Within GFN1-xTB (tight binding), monoclinic Al3GaAs2PSb [Pm, No. 6] ((001) biaxial strain, ε = -0.5%) (remark: without LO-TO splitting) is found to have an ω_max(Γ) of 411 1/cm.

Within PBEsol, tetragonal Al3In2PAs4 [I-4m2, No. 119] (under 4 GPa) (remark: without LO-TO splitting) is found to have an ω_max(Γ) of 422 1/cm.

Within HSE06, rhombohedral Cu3Mg2P [R-3m, No. 166] (at the lattice parameters of Mg2Cu3As) (remark: without LO-TO splitting) is found to have an ω_max(Γ) of 266 1/cm.

MgO [P63mc] (on the lattice of ZnO) was studied in PBEsol (remark: without LO-TO splitting), where its ω_max(Γ) equals 693 1/cm. Experiment gives unstrained MgO (rocksalt, Fm-3m) a highest zone-centre phonon of 396.5 cm⁻¹ (single crystal, 295 K, infrared reflectance).

tetragonal Mn2CoFe3 [P4/mmm, No. 123] (under 2.5 GPa) was studied in SevenNet-l3i5 (machine-learned potential) (remark: without LO-TO splitting), where its ω_max(Γ) equals 411 1/cm.

tetragonal Co6ZrHfSc4 [I4/mmm, No. 139] was studied in SevenNet-0 (machine-learned potential) (remark: without LO-TO splitting), where its ω_max(Γ) equals 225 1/cm.

orthorhombic Mo3Ta2 [Fmmm, No. 69] was studied in HSE06 (remark: without LO-TO splitting), where its ω_max(Γ) equals 257 1/cm.

Within PET-OMat-S (machine-learned potential), BaCaMg [I4mm] (+1% biaxial strain in the (110) plane) (remark: without LO-TO splitting) is found to have an ω_max(Γ) of 169 1/cm.

Within r²SCAN, CoSn2 [I4/mcm] (remark: without LO-TO splitting) is found to have an ω_max(Γ) of 226 1/cm.

rhombohedral Ga7PAs6 [R3m, No. 160] was studied in r²SCAN (remark: without LO-TO splitting), where its ω_max(Γ) equals 367 1/cm.

Within HSE06, tetragonal ZnCs2F5 [P4/mmm, No. 123] (remark: without LO-TO splitting) is found to have an ω_max(Γ) of 470 1/cm.

Hf2MoNi [P4/mmm] was studied in MACE-MPA-0 (machine-learned potential) (remark: without LO-TO splitting), where its ω_max(Γ) equals 198 1/cm.

Within PBEsol, trigonal AlGaP2 [P3m1, No. 156] (remark: without LO-TO splitting) is found to have an ω_max(Γ) of 436 1/cm.

Within PET-MAD-S 1.6 (machine-learned potential), orthorhombic CuPt2W [Pmmm, No. 47] (remark: without LO-TO splitting) is found to have an ω_max(Γ) of 187 1/cm.

wolframite-type NiMoO4 [P2/c] (-1% biaxial strain in the (010) plane) was studied in MACE-MPA-0 (machine-learned potential) (remark: not the ground state; without LO-TO splitting), where its ω_max(Γ) equals 811 1/cm. As measured, unstrained NiMoO4 (P2/c) has a highest zone-centre phonon of 852 cm⁻¹ (polycrystal, 295 K, Raman spectroscopy).

CsBi2F7 [Cmmm] was studied in SOGGA (remark: without LO-TO splitting), where its ω_max(Γ) equals 448 1/cm.

Within HSE06, Zr2As [I4/mmm] (at 16 GPa) (remark: without LO-TO splitting) is found to have an ω_max(Γ) of 303 1/cm.

rhombohedral AlGa3N3P [R3m, No. 160] was studied in r²SCAN (remark: without LO-TO splitting), where its ω_max(Γ) equals 603 1/cm.

Within PBEsol, tetragonal Mg2BaP2 [I4/mmm, No. 139] (remark: without LO-TO splitting) is found to have an ω_max(Γ) of 345 1/cm.

Within PET-OMat-S (machine-learned potential), hexagonal AgLi2As [P6_3/mmc, No. 194] (remark: without LO-TO splitting) is found to have an ω_max(Γ) of 420 1/cm.

hexagonal IrAuO2 [P6_3/mmc, No. 194] was studied in PBEsol (remark: without LO-TO splitting), where its ω_max(Γ) equals 643 1/cm.

α-nitrogen (N) (under 2 GPa) was studied in HSE06+D3 (remark: without LO-TO splitting), where its ω_max(Γ) equals 2568 1/cm. When N2 (Pa-3) at ambient pressure is measured, the highest zone-centre phonon is 2328 cm⁻¹ (Raman).

Within r²SCAN, orthorhombic ZnHgSTe [I2_12_12_1, No. 24] (+1.5% uniaxial strain parallel to [001]) (remark: without LO-TO splitting) is found to have an ω_max(Γ) of 289 1/cm.

Within PET-OMat-S (machine-learned potential), tetragonal InHfMg2 [P4/mmm, No. 123] (remark: without LO-TO splitting) is found to have an ω_max(Γ) of 269 1/cm.

Within PBEsol, cubic perovskite MoBaO3 (remark: without LO-TO splitting) is found to have an ω_max(Γ) of 561 1/cm.

rhombohedral Cd4HgSeTe4 [R3m, No. 160] (+1.5% biaxial (0001) strain at constant perpendicular cell length) was studied in r²SCAN (remark: without LO-TO splitting), where its ω_max(Γ) equals 176 1/cm.

Within PBEsol, tetragonal Cu2Mg2Cd [I4/mmm, No. 139] (remark: without LO-TO splitting) is found to have an ω_max(Γ) of 350 1/cm.

NbV3Ni8 [Immm] (+1% biaxial strain in the (001) plane, other dimensions held) was studied in CHGNet 0.3.0 (machine-learned potential) (remark: without LO-TO splitting), where its ω_max(Γ) equals 234 1/cm.

Within r²SCAN, hexagonal La2KCsO4 [P-6m2, No. 187] (remark: without LO-TO splitting) is found to have an ω_max(Γ) of 437 1/cm.

Within GFN1-xTB (tight binding), δ′-dititanium nitride (-3% biaxial (100) strain at constant perpendicular cell length) (remark: without LO-TO splitting) is found to have an ω_max(Γ) of 411 1/cm.

Within PBEsol, CuHg2AlS4 [I-4] (remark: without LO-TO splitting) is found to have an ω_max(Γ) of 427 1/cm.

cubic VCuRh2 [Fm-3m, No. 225] (at the lattice parameters of Rh2CuPb) was studied in PET-MAD-S 1.6 (machine-learned potential) (remark: without LO-TO splitting), where its ω_max(Γ) equals 146 1/cm.